Calculated properties

[r²SCAN] Ti2PdC [R-3m]: absorptive part of the interband relative permittivity at 3 eV = 15, absorptive part of the interband relative permittivity at 5 eV = 13
[r²SCAN] KCuNpS3 [Cmcm]: electron density-of-states effective mass = 4.2 m₀, CB effective density of states at room temperature = 2.2e+20 cm⁻³, E(next same-spin CB) − E(lowest CB) = 0.00 eV, energy separation to the opposite-spin conduction band minimum = 0.67 eV, effective mass of a hole (m*h) = 3.0 m₀, DOS effective mass m*_DOS (holes) = 4.0 m₀
[r2SCAN+rVV10] FeH3C4PO4 [Cc]: mean atomic volume = 13.1 Å3/atom [measured: volume = 14.06 Å³/atom (123 K, diffraction)]
[r2SCAN+U] Mg₂CrV₃O₈ [R3̄]: effective mass of electrons in the (001) plane = 10 m₀, conduction-band effective mass along c = 11 m₀